Computed values

At the r2SCAN+rVV10 level, La₂Ru₂I in P6₃/mmc, #194 shows a ΔHf of -0.69 eV per atom.
According to r2SCAN+D4, HfSb₂O₆ in P3, #143 has a ρ of 7.05 g cm⁻³.
According to r2SCAN, SrYAl₂Si₂ in P6₃/mmc, #194 has a net spin moment of 0.00 μB per atom.
At the r2SCAN level, Li₃VO₄ in P6₃mc, #186 (remark: without LO-TO splitting) shows an ω_max(Γ) of 844 1/cm. Experimentally, Li3VO4 (Pmn21) has a highest zone-centre phonon of 884 cm⁻¹ (powder, infrared absorption).